When ordered K₀.₅Li₀.₅O in P6₃/mmc is calculated with MACE-MPA-0+D3(BJ) (machine-learned potential) (remark: without LO-TO splitting), the top optical phonon is 797 cm⁻¹. When PtAgNiAl in Pmmm is calculated with EAM (force field) (remark: doubtful: it relaxed to a cell whose proportions differ from the given one's by over 8%; without LO-TO splitting), the top optical phonon is 302 cm⁻¹. We ran RPBE on ordered Sc₀.₅Al₀.₅N in P4/mmm (-1% uniaxial strain along [100]) (remark: without LO-TO splitting) and found that its top optical phonon is 600 cm⁻¹. When WGeSiO₆ in P2 is calculated with SevenNet-0 (machine-learned potential) (remark: without LO-TO splitting), the top optical phonon is 1033 cm⁻¹. When LaCo₃B₄O₁₂ in R32 is calculated with SevenNet-0 (machine-learned potential) (remark: without LO-TO splitting), the top optical phonon is 1122 cm⁻¹. When ordered In₀.₅Ga₀.₅Sb in P3m1 (-1% biaxial strain in the (0001) plane) is calculated with DFT (LDA) (remark: without LO-TO splitting), the top optical phonon is 214 cm⁻¹. When ScInGaN3 in Imm2 (+2.4% biaxial strain in the (001) plane) is calculated with DFT-PBEsol (remark: without LO-TO splitting), the top optical phonon is 605 cm⁻¹. When Ga₃AlAsSb₃ in R3m is calculated with PET-MAD-S 1.6+D3(BJ) (machine-learned potential) (remark: without LO-TO splitting), the top optical phonon is 339 cm⁻¹. We ran MACE-MPA-0 (machine-learned potential) on Pb3HfTi2O9 in Cmmm (remark: without LO-TO splitting) and found that its top optical phonon is 797 cm⁻¹. When PtRhCo₂ in R3̄m is calculated with MACE-MPA-0 (machine-learned potential) (remark: without LO-TO splitting), the top optical phonon is 228 cm⁻¹. We ran DFT-PBE on PdAg₃ in I4/mmm (+3% uniaxial strain along [001]) (remark: without LO-TO splitting) and found that its top optical phonon is 167 cm⁻¹. We ran DFT-PBEsol on wurtzite CdSe (remark: without LO-TO splitting) and found that its top optical phonon is 184 cm⁻¹. We ran PET-OMat-S (machine-learned potential) on InGa₃As₂Sb₂ in Amm2 (remark: without LO-TO splitting) and found that its top optical phonon is 219 cm⁻¹. We ran DFT-PBE on WCo₂Al in P4/mmm (remark: without LO-TO splitting) and found that its top optical phonon is 345 cm⁻¹. When Ag3BrI2 in P-3m1 is calculated with WC (remark: without LO-TO splitting), the top optical phonon is 122 cm⁻¹. When GeZrO4 in P-4m2 is calculated with MACE-MPA-0 (machine-learned potential) (remark: without LO-TO splitting), the top optical phonon is 670 cm⁻¹. Measurements on GeZrO4 (I41/a) find a highest zone-centre phonon of 802 cm⁻¹ (powder, Raman spectroscopy). We ran MACE-MPA-0 (machine-learned potential) on HgGaS₂Cl in P2/m (remark: without LO-TO splitting) and found that its top optical phonon is 354 cm⁻¹. When Pb₆SiO₈ in P6₃mc is calculated with SevenNet-l3i5 (machine-learned potential) (remark: without LO-TO splitting), the top optical phonon is 810 cm⁻¹. We ran DFT-PBEsol on InN (-1.2% biaxial strain in the (0001) plane) (remark: without LO-TO splitting) and found that its top optical phonon is 558 cm⁻¹. When InN (F-43m) is measured, the highest zone-centre phonon is 457 cm⁻¹ (film, Raman scattering). We ran MACE-MPA-0 (machine-learned potential) on Au₂HgSn in P6̄m2 (remark: without LO-TO splitting) and found that its top optical phonon is 142 cm⁻¹. We ran MACE-MPA-0 (machine-learned potential) on BaCaNb₂O₆ in P4mm (remark: without LO-TO splitting) and found that its top optical phonon is 581 cm⁻¹. When PdPt₂ in P3̄m1 is calculated with DFT-PBEsol (remark: without LO-TO splitting), the top optical phonon is 200 cm⁻¹. When MgGeO₃ ilmenite is calculated with DFT-PBE (remark: without LO-TO splitting), the top optical phonon is 665 cm⁻¹. In the lab, it shows a highest zone-centre phonon of 719 cm⁻¹ (powder, 293 K, Raman spectroscopy). When Sr2OI2 in Cmmm is calculated with DFT-PBEsol (remark: without LO-TO splitting), the top optical phonon is 360 cm⁻¹. We ran PET-OMat-S (machine-learned potential) on Ti₂NbMoO₈ in Pm (remark: without LO-TO splitting) and found that its top optical phonon is 767 cm⁻¹. When ordered W₀.₅Mo₀.₅N in P3m1 is calculated with DFT-PBE (remark: without LO-TO splitting), the top optical phonon is 711 cm⁻¹. When BaPbZr2O6 in Cm is calculated with DFT (LDA) (remark: without LO-TO splitting), the top optical phonon is 739 cm⁻¹. When TaSiCSn in P3m1 is calculated with MACE-MPA-0 (machine-learned potential) (remark: without LO-TO splitting), the top optical phonon is 736 cm⁻¹. When WTiSeTe3 in P3m1 is calculated with rev-vdW-DF2 (remark: without LO-TO splitting), the top optical phonon is 299 cm⁻¹. We ran DFT-PBE on rock-salt HfN in Fm3̄m (-3% uniaxial strain along [001], other dimensions held) (remark: without LO-TO splitting) and found that its top optical phonon is 576 cm⁻¹. When Ni₃CuAl₄ in P4/mmm is calculated with EAM (force field) (remark: without LO-TO splitting), the top optical phonon is 327 cm⁻¹. We ran rigid-ion Morse (force field) on Mg3ZnO4 in Cmmm (remark: without LO-TO splitting) and found that its top optical phonon is 704 cm⁻¹.